Q: What does LDA give for the neutral point defect V_{In} in ordered InSb0.75As0.25 in P-43m, #215 (calculated in a cell of 32 atoms) (remark: doubtful)?
A: The total magnetization of the cell is 0.922 μ_B.

Task: estimate the PBE result for ordered Cd0.75Hg0.25S0.75Se0.25 in P3m1, #156 (remark: doubtful: it includes the strain energy of another functional's geometry).
Answer: formation energy from the elements -0.5 eV atom⁻¹

Q: What does PBEsol give for the (1 0 0) face of ordered InP0.8As0.2 in Imm2, #44 (film 6.4 angstroms in thickness)?
A: The E_vac − E_VBM is 5.1 eV.

Q: What does PET-MAD-S 1.6 (machine-learned potential) give for Hf5Zr in P-6m2, #187?
A: The G_VRH is 46.37 GPa, the polycrystalline Young's modulus (Hill) is 117.1 GPa, the elastic tensor component C11 is 146.6 GPa, the elastic tensor component C12 is 60.46 GPa, the elastic tensor component C13 is 33.36 GPa and the elastic tensor component C33 is 192.1 GPa.

Q: What does LDA give for the (11-20) face of Al3P2As in P3m1, #156 (film 9.8 angstroms in thickness) (remark: doubtful: it includes the strain energy of another functional's geometry)?
A: The surface energy per unit area is 1.0 J/m2.

Task: estimate the PBE result for Co3S4 (cobalt(II,III) sulfide) in I41/amd, #141.
Answer: electronic DOS in a window of about ±0.4 eV centered on the Fermi energy 0.664 states/eV per atom

Q: What does PBE+D3(BJ) give for the point defect Cl_{S} (site 3 of 3) in ordered Hf0.5Zr0.5S1.5Se0.5 in Pm, #6 (substitution level 1/12)?
A: The lattice constant a is 5.884 Å, the unit cell dimension b is 3.635 Å, the lattice parameter c is 6.281 Å, the average distance from the dopant site to its 3 nearest neighbors is 2.689 Å and the change in cell volume per atom is -0.011 %.

Experiment gives SnO2 (rutile, P42/mnm) an ionisation energy of 8.5 eV.
Q: What does revPBE+D3(BJ) give for the (0 1 0) face of α-PbO2-type tin(IV) oxide in Pbcn, #60 (film 5.8 angstroms in thickness)?
A: The E_vac − E_VBM is 7.2 eV.

Task: estimate the PBE result for ordered YTa0.5Nb0.5O4 in P2, #3 (remark: doubtful: it includes the strain energy of another functional's geometry).
Answer: enthalpy of mixing ΔH_mix from the P2/c end members YTaO4 and YNbO4 0.411 meV per atom

Q: What does PBE+D3(BJ) give for a 2D sheet of BiSbS3 in Cm, #8 (thickness 1 layer)?
A: The calculated smallest direct gap is 1.425 eV.

Q: What does PBE give for the neutral point defect Ge_{Li} in Li2SrHfGe2 in P-62m, #189 (calculated in a cell of 36 atoms)?
A: The average outward movement of the atoms coordinating the defect site is 0.039 Å and the maximum host-atom displacement is 0.167 Å.

Task: estimate the PBE+D4 result for the (11-20) face of ordered GaP0.5Sb0.5 in R3m, #160 (film 6.2 angstroms in thickness).
Answer: E_vac − E_VBM 4.9 eV

Task: estimate the r2SCAN+D3(BJ) result for a sheet of Sb2S3 in Pnma (1 layer).
Answer: electron affinity χ 4.1 eV

Task: estimate the PBEsol result for the (11-20) face of Ta2W2CN3 in P3m1, #156 (film 7.3 angstroms in thickness).
Answer: surface energy per unit area 3.1 J/m2

Task: estimate the r2SCAN result for the point defect Al_{Cd} in CdCr2Se4 (cadmium selenochromite) in I41/amd, #141 (substitution level 1/4).
Answer: lattice constant a 7.608 Å, lattice parameter c 10.79 Å, average distance from the dopant site to its 4 nearest neighbors 2.438 Å and change in cell volume per atom -1.177 %

When Bi2Se3 (tetradymite-type, 6 quintuple layers, R-3m) is measured, the optical gap is 0.5 eV (few layers, film, 6 layers, optical absorption).
Q: What does PBE+D3 give for a 2D sheet of rhombohedral dibismuth triselenide in R-3m, #166 (3-layer slab)?
A: The calculated electronic band gap is 0.4 eV.

Task: estimate the LDA result for SnPb3SSe2Te in Pmmm, #47.
Answer: average volume per atom 27 Å³/atom

Task: estimate the rev-vdW-DF2 result for a sheet of PtPdSe2S2 in Pc (1 layer).
Answer: calculated electronic band gap 1.4 eV

Q: What does PBEsol give for the (11-20) surface of AgCuAl2 in P-6m2 (8.5 Å film)?
A: The mean nearest-neighbour distance is 2.496 Å, the slab thickness between the outermost nuclei is 7.203 Å and the smallest interatomic separation is 2.419 Å.

Measurements on bulk PbF2 (cubic, Fm-3m) find a band gap of 5.0 eV.
Q: What does r2SCAN give for the (0 0 1) face of PbF2 (plumbous fluoride) in P41212, #92 (film 6.0 angstroms in thickness)?
A: The calculated electronic band gap is 4.6 eV.

Q: What does PET-MAD-S 1.6 (machine-learned potential) give for NbSe4 in P4/mcc, #124?
A: The formation energy from the elements is -0.6 eV atom⁻¹.

Task: estimate the PBE result for a (001) film of TiSi (about 10 Å thick).
Answer: work function φ 4.1 eV

Q: What does PBEsol give for ordered Zr0.75Ti0.25Re2 in P3m1, #156?
A: The electronic DOS in a window of about ±0.4 eV centered on the Fermi energy is 0.984 states/eV per atom, the G_VRH is 72.59 GPa, the polycrystalline Young's modulus (Hill) is 200.0 GPa, the highest Gamma-point phonon wavenumber of the calculated cell is 256.1 cm^-1, the enthalpy of mixing ΔH_mix from the P63/mmc end members ZrRe2 and TiRe2 is 3.274 meV per atom and the Poisson's ratio (Voigt–Reuss–Hill average) is 0.377.

Q: What does vdW-DF-C09 give for a film with its surfaces parallel to the (001) planes of Ni2Cu3 (~12 Å thick ({110} of the parent cubic lattice), outermost Cu replaced by Rh)?
A: The work function φ is 5.0 eV.

Q: What does rev-vdW-DF2 give for I substituting for Te (next to 3 W) in NbWTe4 in P-6m2 (1 in 16) (remark: doubtful: the average over energy may be far from the value at the Fermi level itself, and can even change the other way)?
A: The electronic DOS in a window of about ±0.4 eV centered on the Fermi energy is 0.475 states/eV per atom.

Q: What does MACE-MPA-0 (machine-learned potential) give for the neutral point defect O_{i} in TaNbCN in R3m, #160 (28-atom simulation cell, with respect to the elemental phases)?
A: The formation enthalpy is -0.1 eV.

Task: estimate the HSE06 result for Bi substituting for Te (next to 3 W) in WMoSe2Te2 in P3m1 (1 in 8).
Answer: calculated largest spacing between adjacent energy levels near the Fermi level 0.672 eV and calculated energy gap between occupied and unoccupied states 0.000 eV

In the lab, bulk InP (sphalerite, F-43m) shows a band gap of 1.35 eV (at Γ).
Q: What does PBE give for the (1 1 0) face of InP (indium monophosphide) (film 22.9 angstroms in thickness)?
A: The calculated electronic band gap is 1.0 eV.

Q: What does LDA give for a film with its surfaces parallel to the (110) planes of TiFeSb (thickness: approx. 8 Å)?
A: The electronic DOS in a window of about ±0.2 eV centered on the Fermi energy is 0.977 states/eV per atom, the spin polarization near the Fermi level is -12.81 % and the maximum atom-resolved spin moment is 1.253 μ_B.

Q: What does r2SCAN give for the point defect Fe_{Rh} in Rh (elemental rhodium) (with 6.25% iron)?
A: The lattice constant a is 3.798 Å, the average distance from the dopant site to its 12 nearest neighbors is 2.679 Å and the change in cell volume per atom is -0.486 %.

Task: estimate the PBE result for the neutral point defect Ga_{In} in ordered InGa0.5Al0.5O3 in P-6m2, #187 (30-atom simulation cell, with respect to the elemental phases) (remark: doubtful: it includes the strain energy of another functional's geometry).
Answer: formation enthalpy -1.0 eV

Q: What does LDA give for the (11-20) face of La2NiSi3 in P-6m2, #187 (film 8.1 angstroms in thickness)?
A: The surface energy per unit area is 1.4 J/m2.